RbNb2PSe10 (Pc): theory against experiment

### Volume
| source | value | notes |
|---|---|---|
| HSEsol | 27.16 Å³/atom | calculated |
| r2SCAN+rVV10 | 26.8 Å³/atom | calculated |
| experiment | 26.83 Å³/atom | 293 K, diffraction |